## NaBaSeF (space group P4/nmm)
PBEsol results
lowest optical phonon at the zone centre (negative if imaginary): 63.57 cm⁻¹
mean electronic relative permittivity: 4.174
long-wavelength refractive index (mean over directions): 2.043

## beta-cristobalite SiO2 (space group I-42d)
GW (G0W0@PBE) results
computed smallest direct gap: 8.938 eV
experiment: SiO2 (P42/mnm): optical gap = 8.75 eV (single crystal, 290 K, optical absorption threshold)

## Al4GeO8 (space group C2/m), +1% uniaxial strain along [100]
PBEsol results
energy relative to the unstrained cell: 0.486 meV/atom
uniaxial stress, positive in tension: 1.581 GPa

## WMoRu3Rh3 (space group Amm2)
r2SCAN+SOC results
volume: 14.0 Å³/atom

## GaScSeTe2 (space group R-3m)
LDA results
density of states within about 0.2 eV of the Fermi level: 0.350 states/eV per atom

## Ba2LaRuO6 (space group R-3)
WC results
remark: not the ground state
net magnetic moment: 0.30 μB/atom

## CdMg2S2O (space group Cm)
r²SCAN results
hole mass (harmonic mean over directions): 0.565 m_e
highest zone-centre vibration of the computed cell: 484.1 cm⁻¹
energy of mixing from CdMg2O3 and CdMg2S3 in the P3m1 structure: 69.68 meV/atom

## LiAg2NbSe2S2 (space group P2)
optB88-vdW results
formation energy: -0.70 eV/atom

## cubic ZnS, +3% shear strain between [110] and [001]
PBEsol results
remark: without LO-TO splitting
highest zone-center phonon frequency: 282 cm-1
experiment: unstrained ZnS (F-43m): highest zone-centre phonon = 277 cm⁻¹ (Raman scattering at room temperature)

## CaLa2ZrO6 (space group R3)
r²SCAN results
remark: without LO-TO splitting
highest zone-center phonon frequency: 651 cm-1

## Ir2AgAuSn8 (space group I4/mmm)
HISS results
density of states within about 0.4 eV of the Fermi level: 0.340 states/eV per atom
highest zone-centre vibration of the computed cell: 175.3 cm⁻¹
energy of mixing from IrAuSn4 and IrAgSn4 in the P4/mmm structure: 1.138 meV/atom

## black orthorhombic CsPbI3, +1% biaxial strain in the (001) plane, other dimensions held
HSE06 results
computed smallest direct gap: 3.303 eV
energy relative to the unstrained cell: 0.682 meV/atom
mean in-plane stress, positive in tension: 0.222 GPa

## NiAgIn4 (space group P4/mmm)
r2SCAN+rVV10 results
volume: 21.2 Å³/atom

## In6GaP4As3 (space group R3m)
PBEsol results
formation energy: -0.21 eV/atom

## B4N3P (space group Cm)
GFN1-xTB (tight binding) results
remark: doubtful
mean electron effective mass: 0.98 m_e

## CsLiZrF6 (space group P312)
WC results
computed smallest direct gap: 7.029 eV